Computed values

[PBEsol] LiNi2Co (P4/mmm, No. 123) (remark: without LO-TO splitting): maximum zone-center phonon frequency (no LO-TO splitting) = 412 cm-1
[PBEsol] NbMg3N3 (Cmcm, No. 63) (remark: without LO-TO splitting): maximum zone-center phonon frequency (no LO-TO splitting) = 820 cm-1
[PBEsol] Sn2Ge3Se2Te3 (Imm2, No. 44) (remark: without LO-TO splitting): maximum zone-center phonon frequency (no LO-TO splitting) = 168 cm-1
[SevenNet-l3i5 (machine-learned potential)] Ir2As3N (P21, No. 4) (remark: doubtful: it relaxed to a cell whose proportions differ from the given one's by over 8%; without LO-TO splitting): maximum zone-center phonon frequency (no LO-TO splitting) = 481 cm-1
[PET-OMAD-S (machine-learned potential)] In4Ca4AsP3 (Pm, No. 6) (remark: without LO-TO splitting): maximum zone-center phonon frequency (no LO-TO splitting) = 327 cm-1
[PBEsol] Pt5Cu3 (P4/mmm) (remark: without LO-TO splitting): maximum zone-center phonon frequency (no LO-TO splitting) = 237 cm-1
[MACE-MPA-0 (machine-learned potential)] Zn7CdS6Se2 (P3m1, No. 156) (remark: without LO-TO splitting): maximum zone-center phonon frequency (no LO-TO splitting) = 319 cm-1
[PET-MAD-S 1.6 (machine-learned potential)] Ba2Mg5Si3 (P4mm) (remark: without LO-TO splitting): maximum zone-center phonon frequency (no LO-TO splitting) = 337 cm-1
[PBEsol] AuTl (Pnma) (remark: without LO-TO splitting): maximum zone-center phonon frequency (no LO-TO splitting) = 114 cm-1
[MACE-MPA-0 (machine-learned potential)] HgCu2GeSeTe3 (Cm, No. 8) (remark: without LO-TO splitting): maximum zone-center phonon frequency (no LO-TO splitting) = 206 cm-1
[PET-OMAD-S (machine-learned potential)] Cd3MgTeSe3 (Cm, No. 8) (remark: without LO-TO splitting): maximum zone-center phonon frequency (no LO-TO splitting) = 273 cm-1
[HSE06] LaCoAl6 (P4/mmm) (remark: without LO-TO splitting): maximum zone-center phonon frequency (no LO-TO splitting) = 422 cm-1
[PBEsol] SnPb3O (Pm-3m, No. 221) (remark: without LO-TO splitting): maximum zone-center phonon frequency (no LO-TO splitting) = 101 cm-1
[PBEsol+U+D3(BJ)] YSc2ZnN (P4/mmm) (remark: without LO-TO splitting): maximum zone-center phonon frequency (no LO-TO splitting) = 484 cm-1
[MACE-MPA-0 (machine-learned potential)] Hf2Ti2O7 (C2/m, No. 12) (remark: without LO-TO splitting): maximum zone-center phonon frequency (no LO-TO splitting) = 826 cm-1
[rVV10] ordered Zr0.25Ti0.75S2 (R-3m, No. 166) (remark: without LO-TO splitting): maximum zone-center phonon frequency (no LO-TO splitting) = 341 cm-1
[MACE-MPA-0+D3(BJ) (machine-learned potential)] MgHgBe2Te4 (R3m) (remark: without LO-TO splitting): maximum zone-center phonon frequency (no LO-TO splitting) = 495 cm-1
[PET-OMat-S (machine-learned potential)] CuSc2Mg2 (I4/mmm, No. 139) (remark: without LO-TO splitting): maximum zone-center phonon frequency (no LO-TO splitting) = 255 cm-1
[PBEsol+D3(BJ)] AuMgRbTe2 (I-4m2, No. 119) (remark: without LO-TO splitting): maximum zone-center phonon frequency (no LO-TO splitting) = 275 cm-1
[PET-OMat-S (machine-learned potential)] SnIn5Ru6 (Cmmm, No. 65) (remark: without LO-TO splitting): maximum zone-center phonon frequency (no LO-TO splitting) = 205 cm-1
[PET-OMat-S (machine-learned potential)] In4AgI5 (R-3m, No. 166) (remark: without LO-TO splitting): maximum zone-center phonon frequency (no LO-TO splitting) = 101 cm-1
[r2SCAN] HfSnS2Se2, atomically thin sheet (remark: without LO-TO splitting): maximum zone-center phonon frequency (no LO-TO splitting) = 318 cm-1
[rigid-ion Morse (force field)] Sc4CaBaO8 (F-43m, No. 216) (remark: without LO-TO splitting): maximum zone-center phonon frequency (no LO-TO splitting) = 825 cm-1
[rVV10] Nb3S2 (I4/mmm, No. 139) (remark: without LO-TO splitting): maximum zone-center phonon frequency (no LO-TO splitting) = 312 cm-1
[MACE-MPA-0 (machine-learned potential)] Cu4ScCa2Ge3 (P-4m2, No. 115) (remark: without LO-TO splitting): maximum zone-center phonon frequency (no LO-TO splitting) = 233 cm-1
[MACE-MPA-0 (machine-learned potential)] MnPtPdTe6 (P312, No. 149) (remark: without LO-TO splitting): maximum zone-center phonon frequency (no LO-TO splitting) = 192 cm-1
[PET-OMat-S (machine-learned potential)] InFeRuV (F-43m, No. 216) (remark: without LO-TO splitting): maximum zone-center phonon frequency (no LO-TO splitting) = 228 cm-1
[LDA] Pt2HfS6 (P-31m, No. 162) (remark: without LO-TO splitting): maximum zone-center phonon frequency (no LO-TO splitting) = 352 cm-1
[PET-MAD-S 1.6+D3(BJ) (machine-learned potential)] C7H10O5 (P21, No. 4), at 1 GPa (remark: without LO-TO splitting): maximum zone-center phonon frequency (no LO-TO splitting) = 3316 cm-1
[r²SCAN+D3(BJ)] C28H18N2O2 (P21/c, No. 14) (remark: without LO-TO splitting): maximum zone-center phonon frequency (no LO-TO splitting) = 3551 cm-1 [expt.: highest zone-centre phonon = 3376 cm⁻¹ (powder, infrared absorption in KBr)]
[GFN1-xTB (tight binding)] HgPb4Te5 (I4/mmm, No. 139) (remark: without LO-TO splitting): maximum zone-center phonon frequency (no LO-TO splitting) = 163 cm-1
[SevenNet-0 (machine-learned potential)] Zn2CdHgTeSe3 (Pm, No. 6) (remark: without LO-TO splitting): maximum zone-center phonon frequency (no LO-TO splitting) = 186 cm-1